First-principles data

Zn₂Th (P6/mmm, No. 191), [11̄00]–[112̄0] shear strain: +1.2% by DFT-PBEsol (remark: without LO-TO splitting) → highest zone-center phonon 199 cm⁻¹
VTaN₂ (P6̄m2, No. 187), (0001) in-plane biaxial strain of -2% by PET-OMAD-S (machine-learned potential) → volume 9.3 Å³ per atom
ZrTi5N6 (C2/m), +2.4% uniaxial strain along [100] by GFN1-xTB (tight binding) → energy relative to the unstrained cell 5.075 meV/atom, uniaxial stress, positive in tension 6.730 GPa
TaVO5 (P21/m), +0.5% uniaxial strain along [100] by PET-OMat-S (machine-learned potential) → energy relative to the unstrained cell 0.156 meV/atom, uniaxial stress, positive in tension 0.712 GPa
Cu₅Ni₂ (C2/m, No. 12), (001) in-plane biaxial strain of +3.6% by EAM (force field) → energy relative to the unstrained cell 14.30 meV/atom, mean in-plane stress, positive in tension 4.698 GPa
Ti₄N₄SO (Cm, No. 8), [100]–[010] shear strain: +3% by DFT-PBE → calculated smallest direct gap 2.015 eV
GaIn₆As₇ (R3m, No. 160) by DFT (LDA) → volume 26.9 Å³ per atom
ReMoS₂Te₂ (Imm2, No. 44) by DFT-r2SCAN → volume 22.2 Å³ per atom
LaLiSb₂O₇ (I4̄m2, No. 119) by DFT (LDA) (remark: doubtful: the gap is so narrow that the bands may be inverted) → hole mass (harmonic mean over directions) 4.659 m_e
GaInAsSb (Cm, No. 8), under biaxial strain of +3% in the (010) plane, other dimensions fixed by DFT-PBE → mean distance to the nearest neighbour 2.666 Å, shortest distance from Sb to its first shell of neighbours 2.707 Å, longest distance from Sb to its first shell of neighbours 2.940 Å
LiNa₅S₆ (Amm2, No. 38) by PET-OMat-S+D3(BJ) (machine-learned potential) → volume 20.4 Å³ per atom
KLaSn2O6 (P4/mmm), +2.4% biaxial strain in the (001) plane by DFT-HSE06 → calculated smallest direct gap 3.337 eV
Rb3FeV2O8 (P-3m1) by DFT-r2SCAN → calculated gap between filled and empty bands at the mesh's k-points, which can be wider than the band gap (0 if under 0.1 eV) 1.80 eV
NbZrN₂ (P4/mmm, No. 123), (001) in-plane biaxial strain of +1.2% by DFT-r2SCAN (remark: without LO-TO splitting) → highest zone-center phonon 508 cm⁻¹
rocksalt lithium iodide, P = 2 GPa by DFT-r2SCAN → volume 25.0 Å³ per atom; vs experiment: LiI (Fm-3m) at ambient pressure: volume = 27.00 Å³/atom (diffraction)
ZnMg₃S₂Se₂ (I4/mmm, No. 139) by DFT (LDA) (remark: doubtful: the gap is so narrow that the bands may be crossed or inverted) → calculated band gap 0.04 eV